DFT results

CuZr$_3$S (Cmcm) by r2SCAN meta-GGA -> formation energy from the elements -0.81 eV/atom
ordered InTe$_{0.5}$Se$_{0.5}$ (P$\bar{6}$m2) by the study of doping limits (r2SCAN+rVV10, against HSE06's band edges) -> VBM-referenced Fermi energy at the hole-doping limit -0.55 eV
AlTaOs$_2$ (Fm$\bar{3}$m) by r2SCAN meta-GGA -> theoretical density 16.49 g/cm^3, energy relative to the most stable decomposition products -185 meV/atom, cohesive energy per atom 7.60 eV/atom
(10$\bar{1}$1) Sn$_4$CuPt$_2$ surface (R$\bar{3}$m) by r2SCAN meta-GGA -> work function Φ 4.51 eV
LiAlSn2F12 (P-31c) by r2SCAN meta-GGA -> calculated band gap 5.45 eV
(100) Pt$_2$Ni$_3$Co surface (C2/m), slab: large by r2SCAN meta-GGA -> O adsorption energy (r2SCAN) 1.01 eV
(112) Cu$_2$ZrSi$_2$ surface (I4/mmm) by r2SCAN meta-GGA -> work function Φ 4.69 eV
tricopper diborate (Cu$_3$(BO$_3$)$_2$) (I$\bar{4}$) by r2SCAN+U+rVV10 -> mean atomic volume 10.4 Å³/atom; vs experiment: Cu3(BO3)2 (P-1): volume 10.25 Å³/atom (diffraction)
AlCr2O5 (Cmcm) by r2SCAN meta-GGA -> calculated band gap 0.00 eV
(001) InTa$_{12}$Hf$_4$Se$_7$ surface (P4mm), slab: large by RPBE (remark: relaxed again to a c axis 29% longer than its try's) -> RPBE ΔE$_{ads}$(*H) 0.10 eV, RPBE ΔE$_{ads}$(*N) -1.13 eV, RPBE adsorption energy difference E$_{ads}$(H) − E$_{ads}$(N) 1.22 eV
KAl4O2N3 (P-4m2) by HSE06 hybrid DFT -> calculated min. direct gap 5.24 eV
Sc7AlN8 (R-3m) by r2SCAN meta-GGA -> theoretical density 4.29 g/cm^3, energy relative to the most stable decomposition products 60 meV/atom, cohesive energy per atom 6.43 eV/atom